First-principles data

1. ZrS3 (P21/m): r2SCAN computed band gap 1.4 eV [experiment: band gap = 2.0 eV (roughly, at an unstated temperature)]
2. V2SnPt2Se10 (Cm): r2SCAN+D3(BJ) computed band gap 0.0 eV
3. BaGa2Se4 (Cccm): PBEsol computed band gap 1.7 eV
4. SiF4 (I-43m), pressure: 2 GPa: HSE06+D3(BJ) computed band gap 10.3 eV
5. MnRh (Pm-3m), spins parallel: LDA computed band gap 0.0 eV
6. Na2ZrSeO6 (R-3), biaxially strained by +2% in the (0001) plane: PBEsol computed band gap 1.5 eV
7. NaLiZnS2 (P3m1), biaxially strained by +1.5% in the (0001) plane: BLYP+D3 computed band gap 1.9 eV [experiment: unstrained NaLiZnS2 (alloy, P-3m1): band gap = 3.41 eV (UV-Vis transmission)]
8. ZrSnSSe3 (Cm): HSE06+D3(BJ) (remark: doubtful) computed band gap 0.3 eV
9. W3Ge (Pm-3n): AM05 computed band gap 0.0 eV
10. Hf3S4Te2 (P-3m1): HSE06+D3(BJ) computed band gap 0.0 eV
11. W2MnPtNi2 (P4mm): HSE06 computed band gap 0.0 eV
12. HgI (I4/mmm): GW (G₀W₀@HSE06) computed band gap 3.2 eV [experiment: band gap = 2.37 eV (at 300 K, by optical absorption, on a single crystal)]
13. MgGaAlS3Se (P1): r2SCAN computed band gap 3.3 eV
14. ZrPdSi (Pnma), biaxially strained by +4.5% in the (001) plane: HISS computed band gap 0.0 eV
15. Lu2FeO4 (I4/mmm), on the lattice of La2FeO4: PBEsol computed band gap 0.0 eV
16. InGa2AlAs4 (Pm), -1.5% [100] uniaxial strain: r2SCAN computed band gap 0.8 eV
17. NiPt (Amm2), +1% [001] uniaxial strain: BLYP computed band gap 0.0 eV [experiment: unstrained Pt0.5Ni0.5 (alloy, disordered fcc, Fm-3m): band gap = 0 eV (a metal, no gap)]
18. Ba2C3 (Pnnm): PBEsol+D3 computed band gap 1.0 eV
19. Ca2WInO6 (Fm-3m), at the lattice parameters of Ba2WInO6: r2SCAN computed band gap 0.0 eV
20. In4SbAs3Ge4S4 (R3m), at the lattice parameters of In4SbAs3Sn4S4: LDA computed band gap 0.0 eV
21. CuPtNi2Al2 (Amm2), +1.6% uniaxial strain along [001]: HSE06 computed band gap 0.0 eV
22. Lu3PdNi2 (P4/mmm), biaxially strained by -1% in the (100) plane: HSE06 computed band gap 0.0 eV
23. δ-Ni2Al3 (P-3m1): HSE06 computed band gap 0.0 eV
24. Ti2Ni4ZnAl (P-3m1), -2.4% [1-100] uniaxial strain: optB86b-vdW computed band gap 0.0 eV